Computed values

| crystal | symmetry | system | experimental value | functional | V/N [Å³ per atom] |
|---|---|---|---|---|---|
| monoclinic Sn$_{4}$AsSbBr$_{2}$ | #10 | - | - | OFR2 | 29 |
| MgZn3Se3Te | Amm2 | +1.5% biaxial strain in the (001) plane | - | r²SCAN | 25 |
| tetragonal YGaAl$_{2}$N$_{4}$ | #111 | - | - | PET-MAD-S 1.6 (machine-learned potential) | 12 |
| Cu2TeBr6 | R-3 | +1.2% uniaxial strain along [1-100] | - | optPBE-vdW | 30 |
| Na3La3S3Te2Se | Cm | - | - | BEEF-vdW | 29 |
| Cs2CaMgP2 | P-4m2 | - | - | r²SCAN | 32 |
| A15 V$_{3}$Pt | #223 | +0.75% uniaxial strain along [110] | unstrained V3Pt (Pm-3n): volume = 13.89 Å³/atom (diffraction) | HISS | 13 |
| tetragonal BaBe$_{2}$N$_{2}$ | #140 | - | - | r²SCAN | 13 |
| cubic AgCuSb | #216 | - | - | r²SCAN | 19 |
| cubic Mg$_{2}$GeO$_{4}$ (magnesium orthogermanate) | #227 | -1% biaxial strain in the (001) plane | unstrained Mg2GeO4 (Fd-3m): volume = 10.01 Å³/atom (diffraction) | r²SCAN | 10 |
| orthorhombic TaCoAl | #74 | - | - | HSE | 14 |
| triclinic Li$_{2}$MgSiSe$_{3}$S | #1 | - | - | PET-OMAD-S (machine-learned potential) | 22 |
| B3 calcium selenide | - | - | - | PET-OMAD-S (machine-learned potential) | 34 |
| tetragonal InAuCu$_{2}$Sn$_{8}$ | #139 | - | - | SevenNet-l3i5 (machine-learned potential) | 26 |
| Br3F | Cmc21 | - | - | HSE06+D3 | 31 |
| Pd2AgGa2 | P-3m1 | - | - | r²SCAN | 17 |